Computed values

chalcopyrite magnesium germanium arsenide
functional: first-order quasi-harmonic phonons in HSE06 (with r²SCAN's k-mesh correction)
mean atomic volume at 300 K from the HSE06 hybrid functional with lattice vibrations included: 24.84 A^3/atom
proportion of the positive thermal expansion contribution cancelled by negative-Grüneisen phonons at 300 K in HSE06: 29 %
lattice thermal expansion coefficient (1/a)(da/dT) at 300 K using HSE06: 7.2 ppm/K
b-axis CTE (HSE06, 300 K): 7.2 ppm/K
axial TEC (1/c)(dc/dT) at 300 K from HSE06: 0.7 ppm/K
lowest principal CTE at 300 K (HSE06): 0.7 ppm/K

BaZnO2 in P3121
functional: first-order quasi-harmonic phonons in HSE06 (with r²SCAN's k-mesh correction)
mean atomic volume at 300 K from the HSE06 hybrid functional with lattice vibrations included: 17.04 A^3/atom
proportion of the positive thermal expansion contribution cancelled by negative-Grüneisen phonons at 300 K in HSE06: 1 %
measured: volume = 16.84 Å³/atom (diffraction)

orthorhombic perovskite scandium aluminate
functional: first-order quasi-harmonic phonons in HSE06 (with r²SCAN's k-mesh correction)
mean atomic volume at 300 K from the HSE06 hybrid functional with lattice vibrations included: 9.36 A^3/atom
proportion of the positive thermal expansion contribution cancelled by negative-Grüneisen phonons at 300 K in HSE06: 0.00 %
measured: volume = 9.30 Å³/atom (293 K, diffraction)

Ga4O9Sr3 in #2
functional: first-order quasi-harmonic phonons in HSE06 (with r²SCAN's k-mesh correction)
mean atomic volume at 300 K from the HSE06 hybrid functional with lattice vibrations included: 15.40 A^3/atom
proportion of the positive thermal expansion contribution cancelled by negative-Grüneisen phonons at 300 K in HSE06: 4 %